compound, symmetry, system, theory, result, observed
Li2SrGeS4, I-42m, -, r²SCAN0, computed bandgap energy 4.15 eV, "optical gap = 3.75 eV (at an unstated temperature, from the absorption edge)"
Sn2GeSe6, #162, "sheet, 1L", r²SCAN+rVV10, E_form -0.28 eV/atom, -
Sb4SeTe5(010) surface, #12, 6.3-Å-thick slab, DFT (PBE), surface energy γ 0.40 J m-2, -
orthorhombic germanium(II) sulfide, #62, -, PBE+rVV10L, average volume per atom 20.8 Å^3/atom, volume = 20.48 Å³/atom (diffraction)